First-principles data

[HSE06 hybrid DFT] PbBiFeMoO6F (space group Cc, no. 9): calculated minimum direct band gap = 1.96 eV
[DFT (PBEsol)] MnPtSi2 (space group P21/m, no. 11): cell volume per atom = 13 Å³/atom
[r²SCAN+U] MgCoPdO3 (space group C2/m, no. 12): ρ_calc = 5.90 g/cm³, energy above the lowest-energy combination of other phases = 243 meV per atom, D(EF) = 0.20 per eV per atom
[r²SCAN+U] Fe2O(AsO4) (space group C2/c, no. 15): modulus of rigidity = 50 GPa, tensile modulus = 131 GPa
[r2SCAN meta-GGA] ordered BeTe0.75Se0.25 (space group P-4m2, no. 115): compression modulus = 63 GPa
[r²SCAN+U] lutetium nickelate perovskite (space group P21/c, no. 14): cell volume per atom = 10 Å³/atom [expt.: volume = 10.31 Å³/atom (diffraction)]
[r²SCAN+U] Ni2SiO4 (nickel(II) orthosilicate) (space group Fd-3m, no. 227), (311) facet: surface energy per unit area = 2.0 J/m2
[r²SCAN+U] Y8Cu4MnFe3O20 (space group Pm, no. 6): net magnetization = 0.0 μB per atom